Calculations on ordered MnIn0.5Al0.5 [#123] with r²SCAN yield a D(E) averaged from about 0.2 eV below to about 0.2 eV above EF of 0.693 states/eV per atom, an avg. Fermi velocity vF of 3.970 10⁵ m/s, a degree of spin polarisation around EF of -56.81 % and a max. atomic spin moment ms of 3.623 μB.
With WC, we obtain for Au2Sb [#225] a D(E) averaged from about 0.2 eV below to about 0.2 eV above EF of 0.330 states/eV per atom and an avg. Fermi velocity vF of 8.536 10⁵ m/s.
Calculations on TaCo5 [#65] with GGA-PBEsol yield a D(E) averaged from about 0.2 eV below to about 0.2 eV above EF of 1.050 states/eV per atom, a degree of spin polarisation around EF of -41.64 %, a Voigt–Reuss–Hill shear modulus of 116.6 GPa, an aggregate Young's modulus Y (VRH) of 302.4 GPa, a max. atomic spin moment ms of 1.231 μB and a Voigt-Reuss-Hill Poisson ratio ν_VRH of 0.296.
Calculations on Ti2PtAl3 [#65] with HISS yield a D(E) averaged from about 0.2 eV below to about 0.2 eV above EF of 0.278 states/eV per atom.
With DFT-LDA, we obtain for Ge3SSe5 [#156] a D(E) averaged from about 0.2 eV below to about 0.2 eV above EF of 0.268 states/eV per atom.
Calculations on Ba2Rh2Zn [#166] with HISS (remark: doubtful) yield a D(E) averaged from about 0.2 eV below to about 0.2 eV above EF of 0.413 states/eV per atom.
Calculations on Nb3Mo2Ru [#123] (on the lattice of V3Mo2Ru) with HSE yield a D(E) averaged from about 0.2 eV below to about 0.2 eV above EF of 0.477 states/eV per atom.
Calculations on Rh3NiAl4 [#123] with GGA-PBEsol yield a D(E) averaged from about 0.2 eV below to about 0.2 eV above EF of 0.396 states/eV per atom, a Voigt–Reuss–Hill shear modulus of 92.17 GPa, an aggregate Young's modulus Y (VRH) of 240.0 GPa, an elastic stiffness constant C11 of 299.0 GPa, an elastic stiffness constant C12 of 139.6 GPa and an elastic stiffness constant C13 of 169.3 GPa.
With HSE, we obtain for CaPtSi2 [#194] a D(E) averaged from about 0.2 eV below to about 0.2 eV above EF of 0.323 states/eV per atom.
Calculations on NiPt [#166] (+2.25% biaxial strain in the (10-10) plane, other dimensions held) with DFT-LDA yield a D(E) averaged from about 0.2 eV below to about 0.2 eV above EF of 1.694 states/eV per atom, an avg. Fermi velocity vF of 3.009 10⁵ m/s, a degree of spin polarisation around EF of -69.01 % and a max. atomic spin moment ms of 0.774 μB. Experiment gives unstrained Ni0.5Pt0.5 (alloy, Fm-3m) an ordered moment of 0.28 μB (for Ni, magnetic diffuse neutron scattering).
Calculations on Au3Zn [P63/mmc] with r²SCAN yield a D(E) averaged from about 0.2 eV below to about 0.2 eV above EF of 0.275 states/eV per atom.
With HSE, we obtain for Sc2SnN [#71] a D(E) averaged from about 0.2 eV below to about 0.2 eV above EF of 0.716 states/eV per atom and an avg. Fermi velocity vF of 3.526 10⁵ m/s.
With r2SCAN+SOC, we obtain for MoN [#160] a D(E) averaged from about 0.2 eV below to about 0.2 eV above EF of 0.373 states/eV per atom and an avg. Fermi velocity vF of 6.582 10⁵ m/s.
Calculations on WRu2Pd [#123] with DFT-LDA yield a D(E) averaged from about 0.2 eV below to about 0.2 eV above EF of 0.563 states/eV per atom and an avg. Fermi velocity vF of 5.089 10⁵ m/s.
With r²SCAN, we obtain for RuPtGaAl [#216] a D(E) averaged from about 0.2 eV below to about 0.2 eV above EF of 0.331 states/eV per atom, an avg. Fermi velocity vF of 4.469 10⁵ m/s, a polarization-averaged intraband plasma energy of 4.581 eV and an orientation-averaged ρλ product of 17.85 10⁻¹⁶ Ω m².
With HSE, we obtain for CuZnSn2Sb4 [I-4] (at 4.5 GPa) a D(E) averaged from about 0.2 eV below to about 0.2 eV above EF of 0.271 states/eV per atom.
With WC, we obtain for MgLaPtAu [#160] a D(E) averaged from about 0.2 eV below to about 0.2 eV above EF of 0.452 states/eV per atom and an avg. Fermi velocity vF of 5.786 10⁵ m/s.
With r2SCAN+D3(BJ)-ATM+SOC, we obtain for CaRh3GaGe [#187] (remark: doubtful) a D(E) averaged from about 0.2 eV below to about 0.2 eV above EF of 0.531 states/eV per atom.
With r2SCAN-L, we obtain for Sc2SiSe [#166] a D(E) averaged from about 0.2 eV below to about 0.2 eV above EF of 0.190 states/eV per atom and an avg. Fermi velocity vF of 5.169 10⁵ m/s.
Calculations on Mg2La3Ag [#123] with r2SCAN+D3(BJ)-ATM yield a D(E) averaged from about 0.2 eV below to about 0.2 eV above EF of 0.936 states/eV per atom.
Calculations on RhPt5 [C2/m] (+2.4% uniaxial strain along [100]) with HSE yield a D(E) averaged from about 0.2 eV below to about 0.2 eV above EF of 1.270 states/eV per atom, an elastic strain energy of 2.900 meV per atom and an axial stress under uniaxial loading (tensile positive) of 1.804 GPa.
With SOGGA11, we obtain for BaRhCu2 [#160] a D(E) averaged from about 0.2 eV below to about 0.2 eV above EF of 0.469 states/eV per atom and an avg. Fermi velocity vF of 5.570 10⁵ m/s.
Calculations on TiPtPdZn [#119] (on the lattice of ScPtPdZn) with r²SCAN yield a D(E) averaged from about 0.2 eV below to about 0.2 eV above EF of 0.529 states/eV per atom, an avg. Fermi velocity vF of 2.462 10⁵ m/s, a polarization-averaged intraband plasma energy of 2.364 eV, an intraband plasma frequency ωp (E ∥ ab) of 2.463 eV, an orientation-averaged ρλ product of 28.34 10⁻¹⁶ Ω m² and a (ρλ)_ab of 27.34 10⁻¹⁶ Ω m².
Calculations on CSi3 [#42] with mBEEF yield a D(E) averaged from about 0.2 eV below to about 0.2 eV above EF of 0.051 states/eV per atom.